Computed values

Crystal & Space group & System & experimental value & Functional & Remark & Result \\
\hline
MnAl6Ga2 & P-62m & - & - & MACE-MPA-0 (machine-learned potential) & - & bulk modulus K 78 GPa \\
Sc$_5$HfCu$_4$ & P4/mmm & - & - & PET-OMat-S (machine-learned potential) & - & formation enthalpy -0.21 eV atom⁻¹ \\
Ca$_2$AgBiS$_4$ & P2/m & using the Ca$_2$AgBiSe$_4$ cell parameters & - & PET-MAD-S 1.6 (machine-learned potential) & - & Voigt–Reuss–Hill shear modulus 17.56 GPa; modulus of elasticity (Hill average) 45.80 GPa; Voigt-Reuss-Hill Poisson ratio ν$_{VRH}$ 0.304; aggregate compressional wave velocity V$_P$ 3.847 km s⁻¹; transverse acoustic velocity v$_T$ in polycrystalline form 2.041 km s⁻¹; Θ$_D$ (elastic) 229.6 K \\
RbCd$_4$Bi$_3$ & P4/mmm & - & - & r2SCAN+D3(BJ) & doubtful: it includes the strain energy of another functional's geometry & formation enthalpy -0.14 eV atom⁻¹ \\
Sc$_6$Te$_2$S & C2/m & - & - & mBEEF & - & computed E$_{gap}$ 0.00 eV \\
NaYO$_2$ (sodium yttrium oxide) & I4$_1$/amd & - & NaYO2 (C2/c): volume = 13.62 Å³/atom (diffraction) & r2SCAN & - & volume 13.5 Å³ per atom \\
BaEr$_2$CoO$_5$ & Immm & - & - & PBEsol & - & near-Fermi-level density of states (DOS, window half-width ≈ 0.2 eV) 1.163 states/eV per atom; spin polarization near the Fermi level -93.21 %; max. atomic spin moment m$_s$ 2.754 μ_B \\
MoPdTe4 & Cm & - & - & optB88-vdW & - & near-Fermi-level density of states (DOS, window half-width ≈ 0.2 eV) 0.522 states/eV per atom \\
ordered CoNiGe$_{0.5}$Si$_{0.5}$ & P4mm & - & - & TM & - & near-Fermi-level density of states (DOS, window half-width ≈ 0.2 eV) 0.868 states/eV per atom; spin polarization near the Fermi level -66.49 %; max. atomic spin moment m$_s$ 0.791 μ_B \\
ZnS (zinc sulfide) & P3m1 & - & ZnS (10-layer polytype, P63mc): volume = 19.76 Å³/atom (diffraction) & Stillinger-Weber (force field) & - & volume 19.7 Å³ per atom \\
CoAs$_2$O$_6$ & P$\bar{3}$1m & - & - & r2SCAN & - & volume 9.9 Å³ per atom \\
Ba$_2$LaTaO$_6$ & P2$_1$/c & - & - & HSE06 & - & computed E$_{gap}$ 5.08 eV \\
Zr$_2$ScN & P6$_3$/mmc & - & - & PBEsol & - & formation enthalpy -0.97 eV atom⁻¹ \\
C6H3F5O3Se & P-1 & at 0.5 GPa & - & optPBE-vdW & - & volume 11.2 Å³ per atom \\
AuZnGa$_2$ & Cmcm & - & - & PBEsol & - & volume 17.1 Å³ per atom \\
In$_4$Al$_3$Sb$_2$As$_5$ & R3m & - & - & r2SCAN & - & theoretical density 4.932 g cm⁻³; average nearest-neighbor distance 2.576 Å; cell parameter a 4.282 Å; lattice constant c 73.69 Å; mean Sb-site bond distance (CN = 4) 2.704 Å \\
TaW4Cr4 & I4/mmm & +2% biaxial strain in the (001) plane, other dimensions held & - & PBEsol & - & near-Fermi-level density of states (DOS, window half-width ≈ 0.2 eV) 0.562 states/eV per atom; strain-induced change in total energy 22.09 meV per atom; ⟨σ$_∥$⟩ (tension positive) 12.11 GPa \\
Pb$_7$S$_3$SeTe$_3$ & R3m & biaxial ε$_∥$ = -4.5%, (10$\bar{1}$0) plane & - & r2SCAN & - & strain-induced change in total energy 30.34 meV per atom; ⟨σ$_∥$⟩ (tension positive) -3.620 GPa \\
Sr$_2$HgAsSb & Cmc2$_1$ & biaxial ε$_∥$ = +0.5%, (001) plane & - & BEEF-vdW & - & computed E$_{gap}$ 0.00 eV \\
Y3AgO & P4/mbm & - & - & HSE06 & - & near-Fermi-level density of states (DOS, window half-width ≈ 0.2 eV) 0.546 states/eV per atom \\
Na$_2$LiRhH$_6$ & P$\bar{3}$m1 & - & - & PBEsol & - & effective mass of electrons 0.56 m_0 \\
CrTa4NbSi6 & P2/m & - & - & r2SCAN & - & volume 16.7 Å³ per atom \\
KCNTe & Pbcm & - & - & PBEsol & - & computed E$_{gap}$ 2.64 eV \\
TiMoRu2 & P4/mmm & -1.6% biaxial strain in the (100) plane & - & TPSS & doubtful: the average over energy may be far from the value at the Fermi level itself, and can even change the other way & near-Fermi-level density of states (DOS, window half-width ≈ 0.2 eV) 0.742 states/eV per atom \\
Ru$_2$Ta$_2$C$_3$ & C2/m & - & - & r2SCAN & - & computed E$_{gap}$ 0.00 eV \\
Sr2CaRuO6 & I4/m & -1.6% biaxial strain in the (001) plane & - & PBEsol & - & near-Fermi-level density of states (DOS, window half-width ≈ 0.2 eV) 0.371 states/eV per atom; spin polarization near the Fermi level 80.93 %; max. atomic spin moment m$_s$ 1.241 μ_B; strain-induced change in total energy 4.659 meV per atom; ⟨σ$_∥$⟩ (tension positive) -3.421 GPa \\
GaBr$_2$ (gallium dibromide) & P$\bar{3}$m1 & - & - & HSE06 & - & near-Fermi-level density of states (DOS, window half-width ≈ 0.2 eV) 0.600 states/eV per atom; average band velocity magnitude at E$_F$ 3.902 10⁵ m/s \\
Zn2STe & R3m & - & ZnS0.5Te0.5 (alloy): band gap = 2.36 eV & vdW-DF & - & computed E$_{gap}$ 0.52 eV \\
Pb$_2$ScTaO$_6$ (lead scandium tantalate) & P4/mmm & - & - & r2SCAN & doubtful & orientationally averaged effective hole mass (harmonic average) 0.520 m_0 \\
rutile tin dioxide & - & biaxial ε$_∥$ = +1.5%, (100) plane & unstrained SnO2 (P42/mnm): band gap = 3.6 eV (bulk) & HSE06 & - & computed E$_{gap}$ 2.74 eV \\
Ti$_2$Ge$_2$Te$_7$ & C2/m & - & - & PBEsol & - & theoretical density 5.954 g cm⁻³; average nearest-neighbor distance 2.743 Å; cell parameter a 6.745 Å; cell parameter along the b axis 12.29 Å; lattice constant c 7.853 Å; β angle of the conventional unit cell 103.7 degrees \\
NaMnSb$_2$ & P4/nmm & - & - & HSE06 & - & near-Fermi-level density of states (DOS, window half-width ≈ 0.2 eV) 0.399 states/eV per atom; max. atomic spin moment m$_s$ 4.394 μ_B \\